Computed values

At the optB86b-vdW level, KPdTaSe3 [Cmcm] shows a total magnetic moment per atom of 0.00 μB per atom.
According to hybrid DFT (HSE06), stannite CuZn2GaSe4 [I-42m] has a computed min. direct gap of 1.80 eV.
According to DFT (r2SCAN), Sc2ZnGe [Amm2] has an atomic volume of 19.4 Å³/atom.
At the r2SCAN+U level, ZnCo7O8 [P3m1] shows a total magnetic moment per atom of 0.19 μB per atom.
Measurements on CoTa2O6 (P42/mnm) find an optical gap of 3.22 eV (taking the gap as direct, at an unstated temperature, by diffuse reflectance, on a powder). According to r2SCAN+U, CoTa2O6 [C2/c] has a computed band-gap energy of 3.23 eV.
At the DFT (PBE) level, VFe2 [I4/mmm] shows an atomic volume of 12.0 Å³/atom.
According to r2SCAN+rVV10, CuNbS3 [P21/m] has a computed band-gap energy of 0.26 eV.
According to DFT (r2SCAN), Na5Sc3Mo2Te10 [C2/m] has a computed band-gap energy of 1.04 eV.
According to DFT (PBE), RbLaO2 [R-3m] has a ρ_calc of 5.28 g/cc, an energy relative to competing phases of -86 meV/atom and a crystal binding energy relative to isolated atoms of 5.40 eV atom⁻¹.
At the hybrid DFT (HSE06) level, Ti2CO2 [R-3m] shows a computed min. direct gap of 1.44 eV.
According to DFT (r2SCAN), HfVGe [I4/mmm] has a K0 of 165 GPa.
At the DFT (r2SCAN) level, YCoC2H [Amm2] shows a ρ_calc of 5.83 g/cc, an energy relative to competing phases of 25 meV/atom, a crystal binding energy relative to isolated atoms of 5.65 eV atom⁻¹ and a DOS(EF) of 0.04 per eV per atom.